crystal & space group & case & theory & remark & result & experiment \\
\hline
CeS & Fm-3m & - & PBEsol & - & mean Fermi velocity 1.433 10⁵ m/s; shear modulus (Hill average) 55.20 GPa; Young's modulus (Hill average) 139.9 GPa; elastic constant C11 272.0 GPa; elastic constant C12 14.42 GPa; elastic constant C44 28.70 GPa & - \\
CaSnO3 & No. 160 & under 16 GPa & PBEsol & - & volume 12.1 Å³/atom & CaSnO3 (Pm-3m) at ambient pressure: volume 10.97 Å³/atom (diffraction) \\
BaLiTeF & P4/nmm & - & PET-MAD-S 1.6+D3(BJ) (machine-learned potential) & without LO-TO splitting & highest zone-center phonon frequency 379 cm-1 & - \\
AlB3N2P2 & No. 25 & - & optB88-vdW & - & volume 13.5 Å³/atom & - \\
GeSi3O8 & No. 149 & P312 site ordering, fraction of unlike pairs = 38% & PBEsol & - & volume 16.3 Å³/atom & - \\
Si3Ge2Sn & No. 156 & (0001)-plane biaxial strain: +3.6% & LDA & - & lowest optical phonon at the zone centre (negative if imaginary) 57.51 cm⁻¹ & - \\
In3Ga5Te3Se5 & No. 156 & (11-20)-plane biaxial strain: +0.8% & PBE+D3(BJ) & - & volume 28.5 Å³/atom & - \\
Mo4SeTe7 & No. 6 & (001)-plane biaxial strain: +1.5% & rev-vdW-DF2 & - & calculated smallest direct gap 0.810 eV & - \\
PtNi3 & P2/m & at 8 GPa & PBE & - & volume 12.0 Å³/atom & - \\
Pb2Zn2SSe3 & No. 6 & - & HSE06@PBE & - & calculated band gap 1.44 eV & - \\
La2Bi & I4/mmm & +2.25% biaxial strain in the (001) plane, other dimensions held & PBEsol & - & density of states within about 0.2 eV of the Fermi level 1.404 states/eV per atom; energy relative to the unstrained cell 10.68 meV/atom; mean in-plane stress, positive in tension 2.374 GPa & - \\
Fe3RhN & No. 221 & (111)-plane biaxial strain: -0.8% & PBE & - & density of states within about 0.2 eV of the Fermi level 1.189 states/eV per atom; spin polarisation near the Fermi level -5.12 %; largest spin moment on one atom 2.085 μB & - \\